RbCuHfS3 (Cmcm): calculated and measured properties

### Band gap
| source | value | notes |
|---|---|---|
| DFT-HSE06 | 1.66 eV | calculated |
| DFT-r2SCAN | 0.98 eV | calculated |
| r2SCAN+rVV10 | 0.96 eV | calculated |
| an optimally tuned hybrid with spin-orbit coupling | 2.10 eV | calculated |
| DFT-PBE | 0.75 eV | calculated |
| DD-r2SCANH with spin-orbit coupling | 1.91 eV | calculated |
| experiment | 1.7 eV | powder, diffuse reflectance |